Calculated properties

Formula & Symmetry & Case & Functional & Volume [Å3/atom] & lab value \\
\hline
Cr3Ge & Pm-3n & -4.5% biaxial strain in the (111) plane & LAK & 11 & - \\
orthorhombic Hf2ZrS & Cmcm, No. 63 & - & DFT-HSE06 & 19 & - \\
orthorhombic FeWV6 & Amm2, No. 38 & biaxial ε∥ = +0.5%, (001) plane & DFT-HSE06 & 13 & - \\
cubic barium disilicide (BaSi2) & P4332, No. 212 & - & DFT-r2SCAN & 25 & BaSi2 (P-3m1): volume = 25.20 Å³/atom (diffraction) \\